1. rhombohedral InSbSeTe₂ [R3m], at 2 GPa: PET-OMAD-S+D3(BJ) (machine-learned potential) atomic volume 26.2 A^3/atom
2. monoclinic SbAs₃Se₂Te₄ [Pm]: r2SCAN+D3(BJ) atomic volume 27.6 A^3/atom
3. monoclinic KBiSSe [Cm]: PBEsol atomic volume 28.1 A^3/atom
4. C8H7Cl4N2O2 [P21/m], at 3 GPa: LDA atomic volume 9.7 A^3/atom [observed: C8H7Cl4N2O2 (P21/m) at ambient pressure: volume = 11.99 Å³/atom (100 K, diffraction)]
5. tetragonal Co₄AuGa₅ [P4/mmm]: r2SCAN atomic volume 12.6 A^3/atom
6. Sc2ZrNiCu2Ga3 [Amm2]: SevenNet-0 (machine-learned potential) atomic volume 16.3 A^3/atom
7. cubic La₃Pt₃Bi₄ [I4̄3d]: r2SCAN atomic volume 26.8 A^3/atom
8. monoclinic PtAg₂Au₂ [Cm]: r2SCAN atomic volume 16.9 A^3/atom
9. tetragonal Zr₂Fe₂GeSb [I4̄2d], no spin: PBEsol atomic volume 17.6 A^3/atom
10. tetragonal LaNi₂O₄ [I4₁/a]: PBEsol atomic volume 11.4 A^3/atom
11. cubic Be₄OsGe [F4̄3m]: LDA atomic volume 9.3 A^3/atom
12. β-Zn₂V₂O₇, -1.5% biaxial strain in the (001) plane: HSE06 atomic volume 12.4 A^3/atom [observed: unstrained Zn2V2O7 (C2/m): volume = 12.71 Å³/atom (diffraction)]
13. trigonal Sn₂As₂Se₅ [P3̄m1], P-3m1 order with 0% unlike pairs: rev-vdW-DF2 atomic volume 24.5 A^3/atom
14. tetragonal Au₃Ge [I4/mmm]: PET-OMat-S (machine-learned potential) atomic volume 18.1 A^3/atom
15. monoclinic CsTaAs₂O₈ [C2/m]: SevenNet-l3i5+D3(BJ) (machine-learned potential) atomic volume 18.0 A^3/atom
16. rhombohedral MgCdSeTe [R3m], +1% biaxial strain in the (10-10) plane: r2SCAN atomic volume 31.1 A^3/atom